{"formula": "trigonal Hf6CN", "sg": "P312", "xc": "r2SCAN", "calculated band gap [eV]": 0.00}
{"formula": "tetragonal ordered K0.5Rb0.5CuC2", "sg": "P4/mmm", "case": "2:2 superlattice", "xc": "HSE06", "calculated band gap [eV]": 3.14}
{"formula": "rhombohedral NbTaCo3Ir", "sg": "R3m", "xc": "r2SCAN", "calculated band gap [eV]": 0.00}
{"formula": "cubic barium zirconate", "experimental value": "band gap = 5.0 eV (perovskite, powder, optical spectroscopy)", "xc": "HLE17", "calculated band gap [eV]": 3.63}
{"formula": "orthorhombic Mn2FeGe3", "sg": "Cmmm", "xc": "MGGAC", "calculated band gap [eV]": 0.00}
{"formula": "ZnCrN2", "sg": "P63mc", "xc": "HSE06", "calculated band gap [eV]": 0.75}
{"formula": "monoclinic Sr4BiSbBr2", "sg": "P2/m", "case": "1:1 superlattice", "xc": "HSE06", "calculated band gap [eV]": 1.38}
{"formula": "rhombohedral Er2BiSe", "sg": "R-3m", "xc": "HISS", "calculated band gap [eV]": 0.00}